[PBE] Li2Ca2AsSb (space group P4mm): energy of formation = -0.65 eV per atom
[PET-OMat-S (machine-learned potential)] tetragonal GeCu₂O₄ (space group I4̄2m, #121): volume = 12.4 Å³ per atom
[PBE] orthorhombic Ba₃ZrSn₂O₉ (space group Cmmm, #65): energy of formation = -2.56 eV per atom
[PBE+D3(BJ)] trigonal MoSSe (space group P3m1, #156), +0.75% biaxial strain in the (0001) plane: mean electron mass = 0.61 electron masses
[PBE] orthorhombic TaNb₃Bi₄ (space group Pmm2, #25), -1% uniaxial strain along [001]: volume = 23.2 Å³ per atom
[PBE] hexagonal Ni₇Al₂Ga₂ (space group P6̄m2, #187): density = 7.309 g/cm³, mean distance to the nearest neighbour = 2.377 Å, lattice constant a = 4.010 Å, lattice constant c = 9.857 Å, mean distance from the Ga site to its 10 nearest neighbours = 2.537 Å
[SevenNet-0+D3(BJ) (machine-learned potential)] tetragonal KCdSb (space group P4/nmm, #129), -1.5% uniaxial strain along [110] (remark: without LO-TO splitting): top optical phonon = 131 cm⁻¹
[r²SCAN] orthorhombic BaGeO₃: energy of formation = -2.52 eV per atom
[PBE] InTi₂N MAX phase: volume = 14.5 Å³ per atom
[PET-OMat-S (machine-learned potential)] cubic TiSiO₄ (space group F4̄3m, #216): volume = 21.0 Å³ per atom
[AM05] PbZnH4 (space group P4/mmm) (remark: doubtful: it relaxed to a cell whose proportions differ from the given one's by over 8%): density of states within about 0.2 eV of the Fermi level = 0.163 states/eV per atom
[LDA] willemite-II Si₃N₄ (space group I4̄3d, #220): volume = 9.5 Å³ per atom [experimental value: Si3N4 (P63/m): volume = 10.40 Å³/atom (295 K, diffraction)]
[PBEsol] α-AlAsO₄: lowest optical phonon at the zone centre (negative if imaginary) = 47.00 cm⁻¹, mean electronic relative permittivity = 2.750, long-wavelength refractive index (mean over directions) = 1.658, birefringence (extraordinary less ordinary index) = 0.016 [experimental value: refractive index = 1.596 (trigonal, at 589.6 nm)]
[PBEsol] γ-MoC (remark: without LO-TO splitting): top optical phonon = 609 cm⁻¹
[PBEsol] antiperovskite Co₃SnC: net moment = 0.29 μB per atom
[PBEsol] rhombohedral Ta₂Nb₂WC₅ (space group R3̄m, #166), +2% biaxial strain in the (0001) plane: strain normal to the (0001) plane = -1.544 %
[PBEsol] LiRhIn2 (space group Fm-3m): bulk modulus = 105 GPa
[LDA] monoclinic Sn₃GeS₄ (space group Cm, #8): lowest optical phonon at the zone centre (negative if imaginary) = -50.94 cm⁻¹
[GFN1-xTB (tight binding)] tetragonal SnSi₄Ge₅ (space group I4̄m2, #119), -2.4% biaxial strain in the (001) plane: energy relative to the unstrained cell = 9.480 meV/atom, mean in-plane stress, positive in tension = -2.701 GPa
[PBEsol] rhombohedral B₅P₃As₂ (space group R3m, #160), -3% uniaxial strain along [0001]: mean transverse strain = 0.343 %
[PBEsol] wurtzite SnC (space group P63mc), +1.5% biaxial strain in the (0001) plane: mean electron mass = 0.09 electron masses
[PET-OMat-S (machine-learned potential)] monoclinic WGeSi (space group Cm, #8), -1.6% uniaxial strain along [001]: volume = 14.4 Å³ per atom
[WC] Heusler LiAg₂In (space group Fm3̄m, #225), +2% uniaxial strain along [111]: density of states within about 0.2 eV of the Fermi level = 0.281 states/eV per atom, mean Fermi velocity = 12.24 10⁵ m/s
[LDA] tetragonal Mn₃Ag₂Zn₅ (space group P4/mmm, #123): net moment = 0.81 μB per atom